Simulation summary

Calculations on CaPbTi2O6 (P4mm) with DFT (PBEsol) (remark: doubtful: it includes the strain energy of another functional's geometry) yield a formation energy of -2.8 eV/atom.
With DFT (LDA), we obtain for CdZn5Sb4 (P-42m, no. 111) (remark: doubtful) a density of states within about 0.2 eV of the Fermi level of 0.267 states/eV per atom.
With rev-vdW-DF2, we obtain for BiSbS3 (Immm, no. 71) (at 4 GPa) a volume of 23 Å³/atom.
With MACE-MPA-0 (machine-learned potential), we obtain for Ni4SiGe3 (R3, no. 146) an elastic constant C44 of 38.61 GPa.
With DFT (PBE), we obtain for Cd2ZnTe3 (I-4m2, no. 119) (-3% biaxial strain in the (001) plane) a volume of 33 Å³/atom.
With DFT (PBEsol), we obtain for TaSbO5 (I4mm, no. 107) a mean electron effective mass of 0.92 m_e.
In experiments on unstrained Al2SiO5 (Pnma), the band gap is 9.1 eV (single crystal, XPS valence edge plus core-level electron energy loss onset). With HSE06@PBE, we obtain for sillimanite (Al2SiO5) (+1.6% biaxial strain in the (100) plane, other dimensions held) a calculated band gap of 6.8 eV.
With DFT (PBEsol), we obtain for HfSi (Cmmm) (on the lattice of TiSi) a density of states within about 0.2 eV of the Fermi level of 0.326 states/eV per atom, a mean Fermi velocity of 6.891 10⁵ m/s, a shear modulus (Hill average) of 104.2 GPa, a Young's modulus (Hill average) of 276.5 GPa, a Poisson's ratio (Hill average) of 0.326 and a longitudinal speed of sound in a polycrystal of 5.765 km/s.
With PET-OMat-S (machine-learned potential), we obtain for AgCuTa2O6 (R32, no. 155) (+0.5% uniaxial strain along [0001]) a volume of 12 Å³/atom.
With PET-OMat-S (machine-learned potential), we obtain for IrCu2 (P-3m1, no. 164) a shear modulus (Hill average) of 82.93 GPa, a Young's modulus (Hill average) of 218.9 GPa, an elastic constant C11 of 371.1 GPa, an elastic constant C12 of 158.9 GPa, an elastic constant C13 of 114.5 GPa and an elastic constant C33 of 317.8 GPa.
With PET-OMat-S (machine-learned potential), we obtain for Hf3Co4Ni2Si6 (F222) a volume of 13 Å³/atom.
With PBE+U, we obtain for Cs4Cr2O5 (C2/c, no. 15) a net magnetic moment of 0.0 μB/atom.
Calculations on CuBiCl4 (Cmmm, no. 65) with DFT (PBE) (remark: doubtful) yield a volume of 27 Å³/atom.
Calculations on PdSnSb2 (R3m, no. 160) with DFT (r2SCAN) (remark: doubtful: it includes the strain energy of another functional's geometry) yield a formation energy of -0.1 eV/atom.
Calculations on ReFeCoNi (Pmmm, no. 47) with SevenNet-0 (machine-learned potential) (remark: not the ground state; without LO-TO splitting) yield a highest zone-center phonon frequency of 231 cm-1.
Calculations on TaWNi6 (P-6m2, no. 187) (-1.6% biaxial strain in the (0001) plane) with PET-OMat-S (machine-learned potential) yield an energy relative to the unstrained cell of 9.647 meV/atom and a mean in-plane stress, positive in tension of -8.206 GPa.